According to r2SCAN+rVV10, tetragonal AlScTe (space group P4/nmm, #129) has a volume of 22.5 Å³ per atom.
At the DFT-r2SCAN level, monoclinic Nb2Pb2Sr7N6 (space group C2, #5) shows a magnetic moment of 0.00 Bohr magnetons per atom.
In experiments on RuPrSi (P4/nmm), the volume is 20.15 Å³/atom (diffraction). At the DFT-r2SCAN level, tetragonal RuPrSi (space group P4/nmm, #129) shows a volume of 21.0 Å³ per atom.
According to r2SCAN+rVV10, tetragonal Bi4Ag5S9 (space group I4/mmm, #139) has a magnetic moment of 0.00 Bohr magnetons per atom.
At the r2SCAN+rVV10 level, tetragonal Ca5Te3 (space group P4/nmm, #129) shows a volume of 35.4 Å³ per atom.
At the r2SCAN+U level, Ba3Cu3Sc3InO12 (space group I222) shows a modulus of rigidity of 66 GPa and a Young's modulus of 170 GPa.
According to a learned potential (on structures that it relaxed and DFT didn't), tetragonal Zr5Ge3O16 (space group P-4, #81) (ion: O, by: vacancy, directions: 1) has an O vacancy migration barrier along the lowest-energy path (machine-learning potential) of 1.37 eV.
Experimentally, Al2SiO4F2 (Pnma) has a density of 3.5 g/cm³ (topaz, pycnite variety). According to DFT-r2SCAN, orthorhombic Al2SiO4F2 (space group Pnma, #62) has a mass density of 3.56 g/cm^3, an E_hull (compound itself excluded from the hull) of -45 meV per atom and an atomisation energy per atom of 6.20 eV atom⁻¹.
According to DFT-r2SCAN, rhombohedral Mo2ZrC2 (space group R-3m, #166) has a bulk elastic modulus of 262 GPa.
According to DFT-r2SCAN, triclinic Hf9N10H2 (space group P-1, #2) has a magnetic moment of 0.00 Bohr magnetons per atom.
At the r2SCAN+U level, Ti2TaO6 (space group C2/m) shows a mass density of 6.42 g/cm^3 and an E_hull (compound itself excluded from the hull) of 48 meV per atom.
According to r2SCAN+U, orthorhombic VAsO3 (space group Pnma, #62) has a maximum local moment m_max of 1.60 μB, a magnetic polarization J of 0.43 T and a ferromagnetic stabilization energy relative to the lowest competing magnetic order of 1 meV per magnetic atom.
At the DFT-r2SCAN level, monoclinic WNb11B12O (space group Pm, #6) (no spin) shows a volume of 11.3 Å³ per atom.
At the RPBE level, the (010) surface plane of orthorhombic Sn2IrMg (space group Cmcm, #63) (slab: large) shows a DFT-RPBE CH3 adsorption energy of 0.74 eV.
According to DFT-r2SCAN, NiIr2Ge6 (space group P4/mbm) has a mass density of 10.09 g/cm^3, an E_hull (compound itself excluded from the hull) of 59 meV per atom, an atomisation energy per atom of 4.85 eV atom⁻¹ and a D(E_F) of 0.23 per eV per atom.
At the DFT-r2SCAN level, tetragonal YbB4 (space group P4/mbm, #127) shows a modulus of rigidity of 136 GPa and a Young's modulus of 320 GPa.